{"formula": "Li3V3NiO8", "sg": "C2", "xc": "PBE+U", "largest local magnetic moment (spin contribution) [μB]": 1.820}
{"formula": "Li2MnNb2O7", "sg": "I4/mmm", "xc": "PBE+U", "largest local magnetic moment (spin contribution) [μB]": 4.690}
{"formula": "ordered VS0.5Se1.5", "case": "freestanding sheet", "xc": "r2SCAN", "largest local magnetic moment (spin contribution) [μB]": 1.073}
{"formula": "Nd2PdO4", "sg": "I4/mmm", "xc": "r2SCAN", "largest local magnetic moment (spin contribution) [μB]": 2.909}
{"formula": "MgCoO2", "sg": "Cm", "xc": "r2SCAN", "largest local magnetic moment (spin contribution) [μB]": 2.557}
{"formula": "TiBiFe2O6", "sg": "R3", "xc": "HSE06", "largest local magnetic moment (spin contribution) [μB]": 4.113}
{"formula": "MgCoF4", "sg": "Cmmm", "xc": "mBJ", "largest local magnetic moment (spin contribution) [μB]": 2.860}
{"formula": "Eu2ReB2", "sg": "Pnma", "xc": "PBE+U", "largest local magnetic moment (spin contribution) [μB]": 6.730}
{"formula": "CoTiF6", "sg": "Fm-3m", "case": "-1.5% biaxial strain in the (001) plane", "xc": "r2SCAN", "remark": "not the ground state", "largest local magnetic moment (spin contribution) [μB]": 2.599, "mean in-plane stress σ_∥ (positive = tensile) [GPa]": -3.874}
{"formula": "Cs3FeNi2F9", "sg": "P63/mmc", "xc": "r2SCAN", "largest local magnetic moment (spin contribution) [μB]": 3.680}
{"formula": "Mn3GaN", "sg": "Pm-3m", "xc": "HSE03", "largest local magnetic moment (spin contribution) [μB]": 2.876, "experimental value": "ordered moment = 2.34 μB (cubic, for Mn, 4.2 K)"}
{"formula": "MgMn6Ge6", "sg": "P6/mmm", "xc": "PBE", "largest local magnetic moment (spin contribution) [μB]": 2.150, "experimental value": "ordered moment = 2.02 μB (for Mn, 1.4 K, neutron powder diffraction)"}
{"formula": "MnPbSTe", "sg": "R3m", "xc": "PBEsol", "remark": "not the ground state", "largest local magnetic moment (spin contribution) [μB]": 4.212}
{"formula": "MnSe", "sg": "R-3m", "case": "+2% (0001) biaxial strain", "xc": "HSE06", "largest local magnetic moment (spin contribution) [μB]": 4.477}
{"formula": "sidorenkite (Na3MnCPO7)", "case": "uniaxial [010] strain of -0.8%", "xc": "mBJ", "largest local magnetic moment (spin contribution) [μB]": 4.590}
{"formula": "H2InFeO4", "sg": "Pm", "xc": "HSE06", "largest local magnetic moment (spin contribution) [μB]": 4.186}